{"formula": "cubic Hf4Co7Si6", "sg": "Im-3m, cubic", "case": "gold at the cobalt position (6-fold site), 1 of 14 replaced", "xc": "DFT-r2SCAN", "lattice parameter a [Å]": 7.692, "mean dopant–neighbour distance over the 6 closest atoms [Å]": 2.601, "volume change per atom [%]": 2.329}
{"formula": "rhombohedral Ba2CaBiO6", "sg": "R-3, rhombohedral", "xc": "DFT-r2SCAN", "lattice parameter a [Å]": 6.151, "c [Å]": 14.79, "mass density [g cm⁻³]": 6.371, "avg. NN distance r_NN [Å]": 2.241, "minimum nearest-neighbour distance [Å]": 2.090}
{"formula": "hexagonal Nb3S4", "sg": "P6_3/m, hexagonal", "case": "carbon at the sulfur position (4-fold site), 6.25% C-doped", "xc": "DFT-r2SCAN", "lattice parameter a [Å]": 9.711, "c [Å]": 3.373, "mean dopant–neighbour distance over the 4 closest atoms [Å]": 2.267, "volume change per atom [%]": -0.018}
{"formula": "CaYCu2Ge2", "sg": "P-3m1", "xc": "DFT-r2SCAN", "lattice parameter a [Å]": 4.150, "c [Å]": 7.992, "mass density [g cm⁻³]": 5.590, "avg. NN distance r_NN [Å]": 2.636, "minimum nearest-neighbour distance [Å]": 2.396}
{"formula": "Mg2GeO4", "sg": "I41/amd", "case": "Ti substituting for Ge, 1 in 4", "xc": "DFT-HSE06", "lattice parameter a [Å]": 5.851, "c [Å]": 8.276, "mean dopant–neighbour distance over the 4 closest atoms [Å]": 1.828, "volume change per atom [%]": 1.224}
{"formula": "orthorhombic LiMnPO4", "sg": "Cmcm, orthorhombic", "case": "iron at the manganese position, 1 of 4 replaced", "xc": "DFT-PBEsol", "remark": "not the ground state", "lattice parameter a [Å]": 5.590, "lattice parameter b [Å]": 8.326, "c [Å]": 6.159, "mean dopant–neighbour distance over the 6 closest atoms [Å]": 2.132, "volume change per atom [%]": -1.030}
{"formula": "NaCl-type SnTe", "case": "tantalum at the tin position, 1 of 16 replaced", "xc": "DFT-r2SCAN", "lattice parameter a [Å]": 6.332, "mean dopant–neighbour distance over the 6 closest atoms [Å]": 2.939, "volume change per atom [%]": -1.817}
{"formula": "cubic MnFe2Si", "sg": "Fm-3m, cubic", "case": "chromium at the silicon position, 1 of 8 replaced", "xc": "DFT-r2SCAN", "remark": "doubtful", "lattice parameter a [Å]": 5.573, "mean dopant–neighbour distance over the 8 closest atoms [Å]": 2.410, "volume change per atom [%]": 1.381}
{"formula": "tetragonal BaVNiAs2", "sg": "I-4m2, tetragonal", "xc": "DFT-r2SCAN", "lattice parameter a [Å]": 4.014, "c [Å]": 13.18}
{"formula": "triclinic KCl3", "sg": "P-1, triclinic", "xc": "DFT-r2SCAN", "lattice parameter a [Å]": 5.464, "lattice parameter b [Å]": 6.130, "c [Å]": 7.877}
{"formula": "monoclinic Ti4NbAl5", "sg": "Cm, monoclinic", "case": "lead at the aluminum position (next to 6 Al, 2 Nb and 4 Ti), 1 of 15 replaced", "xc": "DFT-r2SCAN", "lattice parameter a [Å]": 17.49, "lattice parameter b [Å]": 2.930, "c [Å]": 6.750, "mean dopant–neighbour distance over the 12 closest atoms [Å]": 2.951, "volume change per atom [%]": 2.184}
{"formula": "trigonal Pd2BiTe3", "sg": "P-3m1, trigonal", "case": "iodine at the tellurium position, 1 of 18 replaced", "xc": "DFT-r2SCAN", "lattice parameter a [Å]": 8.188, "c [Å]": 5.342, "mean dopant–neighbour distance over the 3 closest atoms [Å]": 2.811, "volume change per atom [%]": 0.895}
{"formula": "orthorhombic ordered Mg0.25Zn0.75Se0.25Te0.75", "sg": "Pmm2, orthorhombic", "xc": "DFT-PBEsol", "lattice parameter a [Å]": 4.287, "lattice parameter b [Å]": 8.516, "c [Å]": 6.057, "mass density [g cm⁻³]": 5.123, "avg. NN distance r_NN [Å]": 2.557, "mean separation ⟨d⟩ between zinc and its 4 closest neighbors [Å]": 2.602}
{"formula": "monoclinic BaYF5", "sg": "C2/c, monoclinic", "case": "hydrogen at the fluorine position (2-fold site), 1 of 20 replaced", "xc": "DFT-HSE06", "lattice parameter a [Å]": 4.431, "lattice parameter b [Å]": 16.21, "c [Å]": 5.903, "mean dopant–neighbour distance over the 2 closest atoms [Å]": 2.341, "volume change per atom [%]": -0.018}
{"formula": "PdGeS3", "sg": "C2/m", "case": "Si substituting for Ge, 1 in 6", "xc": "r²SCAN+rVV10", "lattice parameter a [Å]": 14.15, "lattice parameter b [Å]": 3.453, "c [Å]": 9.114, "mean dopant–neighbour distance over the 4 closest atoms [Å]": 2.143, "volume change per atom [%]": -0.502}
{"formula": "tetragonal MgAg2GeSe4", "sg": "I-4, tetragonal", "xc": "DFT-r2SCAN", "lattice parameter a [Å]": 6.029, "c [Å]": 11.37}
{"formula": "monoclinic MgP4", "sg": "P2_1/c, monoclinic", "expt.": "a = 5.144, b = 5.085, c = 7.526 Å (on the paper's own axes)", "xc": "DFT-HSE06", "lattice parameter a [Å]": 5.168, "lattice parameter b [Å]": 5.088, "c [Å]": 7.539}
{"formula": "β-HgS", "sg": "F-43m", "case": "Si substituting for Hg, 1 in 27", "xc": "DFT-r2SCAN", "lattice parameter a [Å]": 5.933, "mean dopant–neighbour distance over the 4 closest atoms [Å]": 2.174, "volume change per atom [%]": 0.168}
{"formula": "tetragonal HfZr3CN3", "sg": "P4mm, tetragonal", "case": "tungsten at the zirconium position (next to 6 N), 1 of 12 replaced", "xc": "DFT-r2SCAN", "lattice parameter a [Å]": 3.242, "c [Å]": 9.171, "mean dopant–neighbour distance over the 6 closest atoms [Å]": 2.300, "volume change per atom [%]": -1.166}
{"formula": "cubic Rb2SiF6", "sg": "Fm-3m, cubic", "expt.": "a = 8.47 Å (J1_1 (K2PtCl6 type), diffraction), density 3.332 g/cm³", "xc": "DFT-r2SCAN", "lattice parameter a [Å]": 8.386, "mass density [g cm⁻³]": 3.526, "avg. NN distance r_NN [Å]": 1.989, "minimum nearest-neighbour distance [Å]": 1.702}
{"formula": "hexagonal Sc2ZnAl3", "sg": "P6_3/mmc, hexagonal", "case": "tin at the zinc position, 1 of 6 replaced", "xc": "DFT-r2SCAN", "lattice parameter a [Å]": 5.351, "c [Å]": 8.640, "mean dopant–neighbour distance over the 6 closest atoms [Å]": 2.803, "volume change per atom [%]": 1.557}
{"formula": "hexagonal Nb4AgSnC2", "sg": "P-6m2, hexagonal", "xc": "DFT-r2SCAN", "lattice parameter a [Å]": 3.198, "c [Å]": 14.04}
{"formula": "cubic Mn", "sg": "I-43m, cubic", "case": "silver substitutional (site 4 of 4), 1 of 29 replaced", "xc": "DFT-r2SCAN", "remark": "doubtful: the cells may be in different spin or electronic states, so their differences needn't come from the stated change", "lattice parameter a [Å]": 9.222, "mean dopant–neighbour distance over the 13 closest atoms [Å]": 2.775, "volume change per atom [%]": -5.637}
{"formula": "MgMnBi2S4Br2", "sg": "C2/m", "case": "P substituting for S (4-fold site), 1 in 12", "xc": "DFT-r2SCAN", "remark": "not the ground state", "lattice parameter a [Å]": 12.71, "lattice parameter b [Å]": 3.919, "c [Å]": 9.606, "mean dopant–neighbour distance over the 4 closest atoms [Å]": 2.607, "volume change per atom [%]": -0.118}